Computed values

GaMoO₄ (I4₁md, no. 109), neutral antisite Mo on the Ga sublattice, 36-atom host supercell, chemical potentials taken from the elemental phases by r²SCAN → defect formation enthalpy ΔHf 0.2 eV
InPd₄Y₂Ge₃ (C222, no. 21), Ta at the Y position, on 1 of 6 sublattice sites by r²SCAN+D3(BJ)-ATM → near-Fermi-level density of states (DOS, window half-width ≈ 0.4 eV) 0.502 states/eV per atom
RhKCs₂F₆ (Fm3̄m, no. 225), neutral antisite Cs on the K sublattice, 40-atom supercell by GW (G0W0 from HSE06) → computed largest spacing between adjacent energy levels near the Fermi level 6.783 eV, computed energy of the lowest unoccupied state relative to the highest occupied state 6.783 eV
ZrSSe (Pmn21), neutral Se vacancy (site 2 of 2), 24-atom cell by rVV10 (remark: doubtful: the moment doesn't fit the electron count, so bands are partly filled on this k-mesh) → net μ_spin per cell 1.766 Bohr magnetons, largest local magnetic moment (spin contribution) 0.243 Bohr magnetons
NiCo₃Fe₄B₄ (Amm2, no. 38) by r²SCAN → near-Fermi-level density of states (DOS, window half-width ≈ 0.4 eV) 0.541 states/eV per atom, spin polarization around the Fermi energy -52.60 %, largest local magnetic moment (spin contribution) 2.575 Bohr magnetons
Ru3IrCu2Al6 (P4/mmm) by BEEF-vdW → near-Fermi-level density of states (DOS, window half-width ≈ 0.4 eV) 0.484 states/eV per atom
ZrLaGe (P4/nmm, no. 129), neutral La interstitial, 24-atom host supercell, chemical potentials taken from the elemental phases by MACE-MPA-0 (machine-learned potential) → defect formation enthalpy ΔHf 2.1 eV
Ba2AgSbO6 (I4/m) by HSE → a-axis lattice constant 5.584 Å, c-axis lattice parameter 9.305 Å, calculated density 6.870 g cm⁻³, mean nearest-neighbor separation 2.141 Å, minimum nearest-neighbour distance 1.926 Å
Rb₂GeClIBr₂ (Immm, no. 71) by r²SCAN → cell volume per atom 38 Å³/atom
Pt₂LaGe(100) surface (Pnma, no. 62), d_slab = 11.4 Å by HISS → vacuum work function 4.7 eV
Ti2NbCo (Cmmm) by PET-OMat-S (machine-learned potential) → Hill shear modulus 39.70 GPa, E_VRH 109.3 GPa, Poisson's ratio (Voigt–Reuss–Hill average) 0.377, longitudinal wave velocity of the polycrystalline aggregate 5.479 km s⁻¹, transverse wave speed cT in a polycrystalline solid 2.439 km s⁻¹, Debye characteristic temperature from elastic data 329.3 K
copper(I) chromite (Cmcm, no. 63) by DD-RSH-CAM → computed largest spacing between adjacent energy levels near the Fermi level 3.928 eV, computed energy of the lowest unoccupied state relative to the highest occupied state 3.928 eV, largest local magnetic moment (spin contribution) 2.644 Bohr magnetons [experimental value: CuCrO2 (R-3m): ordered moment 2.8 μB (single crystal, for Cr, 5 K, neutron diffraction); CuCrO2 (R-3m): band gap 3.2 eV]
BaSeAsPO8 (Cm) by r²SCAN → calculated density 4.324 g cm⁻³, mean nearest-neighbor separation 1.733 Å, a-axis lattice constant 8.132 Å, cell length b 5.389 Å, c-axis lattice parameter 7.923 Å, interaxial angle β in the conventional cell 95.25 deg
germanium(II) iodide (P6₃mc, no. 186) by HSEsol → electron effective mass 0.29 m_0
GaTi₃C (C2/m, no. 12) by PET-MAD-S 1.6 (machine-learned potential) → bulk elastic modulus 129 GPa
MnCa₂I₆ (R3̄, no. 148), 2D form, 2-layer-thick film by HISS → VBM depth below vacuum 7.4 eV